First-principles data

| Compound | Space group | Case | Theory | Remark | Result | measured |
|---|---|---|---|---|---|---|
| trigonal B4PAsSb2 | P3m1 | - | PBEsol | - | bulk modulus B 125 GPa | - |
| trigonal Si3Ge2Sn | P3m1 | - | PBE | - | V/N 24.0 A^3/atom | - |
| trigonal Ti2Si3C5 | P3m1 | - | HSE06 | - | computed lowest direct band-gap energy E_dir 2.096 eV | - |
| tetragonal GeO2 | I41/amd | - | SevenNet-l3i5 (machine-learned potential) | - | V/N 10.9 A^3/atom | GeO2 (P42/mnm): volume = 9.23 Å³/atom (diffraction) |
| B2 YZn | - | - | PBE | - | V/N 22.8 A^3/atom | volume = 22.90 Å³/atom (diffraction) |
| tetragonal HfGeO4 | I-4m2 | at 6 GPa | AM05 | - | V/N 12.0 A^3/atom | HfGeO4 (I41/a) at ambient pressure: volume = 10.34 Å³/atom (diffraction) |
| ZrSe2 | - | free-standing 2D crystal, +1.2% uniaxial strain along a shortest lattice vector | PBE | - | VBM depth below vacuum 5.63 eV | - |
| trigonal KFeW2O8 | P-3m1 | - | r2SCAN | - | largest atomic spin magnetic moment 4.200 Bohr magnetons | - |
| monoclinic WMoO6 | P21/m | at 4 GPa | PBE | - | a-axis lattice constant 6.621 Å; b 5.288 Å; unit cell dimension c 6.621 Å; D_calc 5.598 g/cc; average nearest-neighbor distance 1.809 Å; maximum first-shell bond length around oxygen 1.899 Å | - |
| Ti5Al2C3 MAX phase | - | +1% uniaxial strain along [1-100] | CHGNet 0.3.0 (machine-learned potential) | - | ΔE vs. the undeformed cell 0.510 meV per atom; uniaxial stress (tension positive) 1.211 GPa | - |
| rhombohedral GaAl3P3As | R3m | - | LDA | - | V/N 20.6 A^3/atom | - |
| trigonal YbMn2SbBi | P3m1 | -0.8% uniaxial strain along [0001] | PBEsol | - | V/N 24.5 A^3/atom | - |
| orthorhombic TbNi2O4 | Cmcm | - | PBE+U | 4f levels left out | computed gap between occupied and unoccupied bands at the sampled k-points (may overestimate the band gap, reported as 0 below 0.1 eV) 0.00 eV | - |
| rhombohedral Mg2SnGeO6 | R3 | +2% biaxial strain in the (11-20) plane | HSE06@PBE | - | computed lowest direct band-gap energy E_dir 3.578 eV | - |
| trigonal CSi3 | P3m1 | - | PW91 | - | density of states within about 0.2 eV of the Fermi energy 0.152 states/eV per atom | - |
| cubic Ru2P | Fm-3m | - | PET-OMat-S (machine-learned potential) | - | modulus of rigidity (Hill average) 55.31 GPa; Hill-averaged Young's modulus 153.7 GPa; C11 393.7 GPa; C12 151.7 GPa; C44 30.72 GPa; Poisson's ratio (Voigt–Reuss–Hill average) 0.390 | - |